First-principles data

formula & space group & case & method & remark & result & lab value \\
\hline
ZrGeO4 & Cmmm & - & rSCAN & - & mean atomic volume 11.1 A^3/atom & ZrGeO4 (I41/a): volume = 10.41 Å³/atom (diffraction) \\
Zn$_{2}$CdMgS$_{4}$ & Amm2, No. 38 & - & PBEsol & - & calculated bandgap energy 1.88 eV & - \\
Sb$_{2}$O$_{2}$Se & I4/mmm, No. 139 & - & PBE0 & - & calculated min. direct gap 2.201 eV & - \\
SnAgSeF & P4/nmm, No. 129 & - & RS-DDH & - & calculated min. direct gap 1.853 eV & - \\
Ga$_{2}$InN$_{2}$As & P3m1, No. 156 & - & r2SCAN & - & a-axis length 3.567 angstrom; cell parameter along the c axis 8.847 angstrom; mass density 6.083 g cm⁻³; average nearest-neighbor distance 2.041 angstrom; shortest bond length from As to its first coordination sphere 2.335 angstrom; longest As–neighbour distance in the first coordination sphere 2.626 angstrom & - \\
Pd$_{3}$Mo & P6$_{3}$/mmc, No. 194 & - & PET-OMat-S (machine-learned potential) & - & Voigt–Reuss–Hill shear modulus 77.20 GPa; E$_{VRH}$ 206.6 GPa; elastic stiffness coefficient c$_{11}$ 324.5 GPa; elastic stiffness coefficient c$_{12}$ 162.8 GPa; elastic stiffness coefficient c$_{13}$ 144.4 GPa; elastic stiffness coefficient c$_{33}$ 360.1 GPa & - \\
W$_{2}$AlTa & Fm$\bar{3}$m, No. 225 & - & HSE06 & - & density of electronic states g(E) within roughly 0.2 eV on either side of the Fermi level 0.712 states/eV per atom; average Fermi velocity 5.344 10⁵ m/s & - \\
Zn$_{3}$HgS$_{3}$Se & R3m, No. 160 & - & HSE06 & - & mean atomic volume 22.2 A^3/atom & - \\
AuNiZn$_{4}$ & P4/mmm, No. 123 & - & PBEsol & without LO-TO splitting & highest-frequency Γ mode without LO–TO splitting 214 cm-1 & - \\
Cd$_{6}$TeS$_{4}$Se & Cm, No. 8 & - & Stillinger-Weber (force field) & - & polycrystalline transverse sound velocity 2.581 km/s; Debye temperature from elastic wave velocities 285.4 K & - \\
ZnCu$_{3}$N & Pm$\bar{3}$m, No. 221 & - & mBEEF & - & formation enthalpy 0.32 eV/atom & - \\
InAlPdBa & R3m, No. 160 & - & PET-MAD-S 1.6 (machine-learned potential) & - & mean atomic volume 27.1 A^3/atom & - \\
Al$_{4}$PAs$_{3}$ & R3m, No. 160 & +2% equibiaxial strain in (0001) & MS-PBEl & - & mean atomic volume 23.4 A^3/atom & - \\
PbMgSSe & C2/m, No. 12 & - & PBEsol & - & mean atomic volume 22.9 A^3/atom & - \\
AgNi2InSb & P3m1 & - & HSE06 & doubtful: it includes the strain energy of another functional's geometry & formation enthalpy -0.17 eV/atom & - \\
AgGeNO & Pmmn & - & WC & - & density of electronic states g(E) within roughly 0.2 eV on either side of the Fermi level 0.163 states/eV per atom & - \\
ZrTaB4 & Immm & - & MS-B86bl & - & mean atomic volume 9.7 A^3/atom & - \\
TlCaO$_{6}$Br & P312, No. 149 & cell parameters taken from CaTlO$_{6}$I & r2SCAN & doubtful & mean clamped-ion dielectric constant 4.152; direction-averaged n(0) 2.038 & - \\
WTiMo2Te8 & Pmm2 & - & r2SCAN+rVV10 & - & mean atomic volume 26.1 A^3/atom & - \\
MoZrN$_{2}$ & Pmmn, No. 59 & - & optB88-vdW & - & calculated bandgap energy 0.00 eV & - \\
Cd$_{3}$PBrI$_{2}$ & Pm, No. 6 & +1.5% uniaxial deformation along [010] & r2SCAN & without LO-TO splitting & highest-frequency Γ mode without LO–TO splitting 340 cm-1 & - \\
Zn$_{2}$AuRu & Fm$\bar{3}$m, No. 225 & cell parameters taken from RuCuZn$_{2}$ & r2SCAN & - & density of electronic states g(E) within roughly 0.2 eV on either side of the Fermi level 0.323 states/eV per atom; average Fermi velocity 6.386 10⁵ m/s; polarization-averaged intraband plasma energy 5.636 eV; direction-averaged ρλ 11.62 10⁻¹⁶ Ω m² & - \\
RuTa$_{2}$ & P$\bar{3}$m1, No. 164 & - & AM05 & - & density of electronic states g(E) within roughly 0.2 eV on either side of the Fermi level 0.408 states/eV per atom & - \\
ScPOTeSe$_{2}$ & P1, No. 1 & - & SevenNet-l3i5 (machine-learned potential) & - & formation enthalpy -1.00 eV/atom & - \\